| compound | symmetry | system | functional | remark | result | measured |
|---|---|---|---|---|---|---|
| TiPt3S3Se5 | P3m1 | - | rVV10 | - | bulk modulus 47 GPa | - |
| Ti₂CoAl₃ | #166 | - | DFT (PBEsol) | - | volume per atom 14.4 Å³/atom | - |
| Cs₂TeAt₆ | #139 | - | PET-MAD-S 1.6 (machine-learned potential) | - | lowest optical phonon frequency at Γ (imaginary shown as negative) 24.16 cm⁻¹ | - |
| Hf5In3 | Cmmm | - | PET-OMAD-S (machine-learned potential) | - | volume per atom 21.1 Å³/atom | - |
| TaNi | #221 | in the TaCu lattice | MS2 | doubtful | mean magnitude of the group velocity on the Fermi surface 3.378 10⁵ m/s | - |
| PbFCl-type LaSF | - | +0.5% (001) biaxial strain | DFT (PBEsol) | - | length of lattice vector a 4.025 angstrom; lattice constant c 6.867 angstrom; density ρ 5.672 g/cc; ⟨d_NN⟩ 2.669 angstrom; shortest La nearest-neighbour distance 2.560 angstrom; longest La–neighbour distance in the first coordination sphere 2.560 angstrom | unstrained LaSF (P4/nmm): a = 4.04, c = 6.97 Å (diffraction); unstrained LaSF (tetragonal PbFCl type, P4/nmm): density = 5.581 g/cm³ (X-ray density) |
| Sc6FeAg2 | Amm2 | - | DFT (PBEsol) | - | volume per atom 20.1 Å³/atom | - |
| Mo₃W₃Si₂ | #155 | -1% (0001) biaxial strain | HSE06 hybrid DFT | - | calculated bandgap 0.00 eV | - |
| Rb2WClI2Br3 | Fmm2 | - | r2SCAN meta-GGA | - | longest Rb–neighbour distance in the first coordination sphere 3.891 angstrom | - |
| Sc₄GaC₂Bi | #187 | - | BEEF-vdW | - | density of states within about 0.2 eV of the Fermi energy 0.370 states/eV per atom | - |
| MoSnSSe₃ | #8 | - | r2SCAN+rVV10 | - | average distance from the Mo site to its 6 nearest neighbors 2.526 angstrom | - |
| KNaPH | #156 | +3% axial strain in the [112̄0] direction | AM05 | - | conduction-band effective mass 0.26 m0 | - |
| thortveitite-type In₂Ge₂O₇ | #12 | - | r2SCAN-L | - | conduction-band effective mass 0.25 m0 | - |
| Sc₄YN₅ | #87 | - | r2SCAN meta-GGA | doubtful | conduction-band effective mass 0.24 m0 | - |
| Zr5In2C3 | R-3m | - | HSE06 hybrid DFT | - | volume per atom 17.2 Å³/atom | - |
| Hf2Al2C3 | C2/m | - | LAK | doubtful: it includes the strain energy of another functional's geometry | ΔH_f -0.46 eV per atom | - |
| Ca₂HfTiO₆ | #87 | under 3 GPa | HSE06 hybrid DFT | - | calculated lowest direct band-gap energy E_dir 4.659 eV | - |
| Mg₂CrTaN₄ | #10 | -0.75% axial strain in the [100] direction | r2SCAN meta-GGA | - | magnetic moment per atom 0.00 Bohr magnetons per atom | - |
| MoPt4S6Se4 | P3m1 | - | rev-vdW-DF2 | - | calculated bandgap 0.00 eV | - |
| AgGe₂P₃ | #44 | - | DFT-LDA | doubtful: it includes the strain energy of another functional's geometry | ΔH_f 0.01 eV per atom | - |
| CdGa₂AsPO₇ | #146 | - | sX-LDA | - | calculated bandgap 3.36 eV | - |
| Ti₂Br₅Cl | #38 | - | r2SCAN meta-GGA | doubtful: it includes the strain energy of another functional's geometry | ΔH_f -1.64 eV per atom | - |
| HfFe₄Pt | #216 | ferromagnetic alignment | r2SCAN meta-GGA | - | density of states within about 0.2 eV of the Fermi energy 0.795 states/eV per atom; spin polarization near E_F -61.13 %; maximum local spin moment 2.592 μB | - |
| RbIBr | #8 | in the CsIBr lattice | r2SCAN meta-GGA | doubtful | reciprocal of the direction-averaged inverse hole effective mass 0.610 m0 | - |
| W2Pb2S5Se3 | P3m1 | - | optB88-vdW | - | density of states within about 0.4 eV of the Fermi energy 0.458 states/eV per atom | - |
| In4Bi | P-3m1 | - | DFT (PBEsol) | - | volume per atom 27.0 Å³/atom | - |
| TaSn₂ | #181 | - | OFR2 | - | density of states within about 0.2 eV of the Fermi energy 0.494 states/eV per atom; total energy with respect to the Fddd structure 123.2 meV/atom | - |
| Hf₂S₃Te | #156 | - | r2SCAN+D3(BJ) | - | density ρ 6.607 g/cc; ⟨d_NN⟩ 2.597 angstrom; length of lattice vector a 3.704 angstrom; lattice constant c 12.28 angstrom; average distance from the Hf site to its 6 nearest neighbors 2.626 angstrom | - |
| GeBiS | #12 | - | MS0 | doubtful: it includes the strain energy of another functional's geometry | ΔH_f -0.10 eV per atom | - |
| CaYCo₂Al | #44 | - | DFT (PBEsol) | without LO-TO splitting | highest optical phonon frequency at Γ 305 cm⁻¹ | - |
| HfMnCoRh | #216 | +0.5% axial strain in the [001] direction | DFT (PBEsol) | - | magnetic moment per atom 1.22 Bohr magnetons per atom | - |
| PtHfMoS₆ | #156 | - | rev-vdW-DF2 | - | volume per atom 19.4 Å³/atom | - |